DFT results

According to HSE06@PBE, BiBaLi [P6$_{3}$/mmc, No. 194] has a calculated minimum vertical band gap of 1.125 eV. At the WC level, α-tin ([110] axis strained uniaxially by -1.6%) shows a DOS near E$_{F}$ (about ±0.2 eV) of 0.079 states/eV per atom. According to PET-OMAD-S (machine-learned potential), InBPSb [P3m1, No. 156] has a bulk modulus of 74 GPa. According to MACE-MPA-0 (machine-learned potential), B$_{2}$AsSb [R3m, No. 160] (+1.5% axial strain along [0001] at fixed cross-section) has a strain-induced change in total energy of 2.558 meV/atom and an axial stress under uniaxial loading (tensile positive) of 3.337 GPa. At the PBEsol level, D022 vanadium trialuminide shows an elastic stiffness coefficient c$_{13}$ of 49.41 GPa, an elastic stiffness coefficient c$_{33}$ of 276.0 GPa, an elastic stiffness coefficient c$_{44}$ of 107.3 GPa, a Poisson's ratio (Hill) of 0.177, a polycrystalline longitudinal sound velocity of 8.388 km/s and an aggregate shear-wave velocity V$_{S}$ of 5.253 km/s. At the PBEsol level, ZrTaAl2 [P4/mmm] shows an elastic stiffness coefficient c$_{33}$ of 184.0 GPa, an elastic stiffness coefficient c$_{44}$ of 114.3 GPa, an intraband plasma frequency ω$_{p}$ (isotropic average) of 5.321 eV, a basal-plane Drude plasma energy ħω_p of 5.290 eV, a Drude plasma energy ħω_p along the c axis of 5.382 eV and a ρ × λ (directional average) of 11.14 10⁻¹⁶ Ω m². At the LDA level, Zn$_{2}$SeO [P$\bar{4}$m2, No. 115] shows a mean atomic volume of 16 Å^3/atom. According to PBEsol, zinc-blende ZnS [F-43m] has a bulk modulus of 80 GPa. In the lab, it shows a bulk modulus of 75 GPa (zincblende). At the PBEsol level, NiCuAl2 [P4/mmm] shows a length of lattice vector a of 2.885 angstrom, a unit-cell parameter c of 5.887 angstrom, a mass density of 5.973 g/cc and a mean NN distance of 2.497 angstrom. At the PBEsol level, TaZrC$_{2}$ [R$\bar{3}$m, No. 166] shows a bulk modulus of 289 GPa. According to PBE, AlB2-type tantalum diboride [P6/mmm, No. 191] ([11$\bar{2}$0] axis strained uniaxially by -1.2%) has a mean atomic volume of 9 Å^3/atom. Experimentally, unstrained TaB2 (P6/mmm) has a volume of 8.98 Å³/atom (diffraction). According to PBEsol, alpha-NiS [P63/mmc] (-1.6% uniaxial strain along [1-100]) (remark: doubtful) has an average electron speed at the Fermi level of 3.391 10⁵ m/s. At the LDA level, C54 TiSi2 [Fddd] (-0.75% uniaxial strain along [010]) shows a mean atomic volume of 13 Å^3/atom. In the lab, unstrained TiSi2 (Fddd) shows a volume of 14.14 Å³/atom (diffraction). According to r2SCAN, Nb2TiC3 [Immm] has a DOS near E$_{F}$ (about ±0.2 eV) of 0.310 states/eV per atom. According to PBEsol, ZrBeSi [P6$_{3}$/mmc, No. 194] has a polycrystalline shear modulus in the Voigt-Reuss-Hill approximation of 122.6 GPa, an aggregate Young's modulus Y (VRH) of 287.6 GPa, an elastic stiffness coefficient c$_{11}$ of 314.9 GPa, an elastic stiffness coefficient c$_{12}$ of 68.54 GPa, an elastic stiffness coefficient c$_{13}$ of 80.97 GPa and an elastic stiffness coefficient c$_{33}$ of 237.0 GPa. According to r2SCAN, Al$_{2}$GaScN$_{4}$ [P$\bar{4}$2m, No. 111] (+3.6% (001) biaxial strain, out-of-plane dimension fixed) has a calculated minimum vertical band gap of 3.409 eV.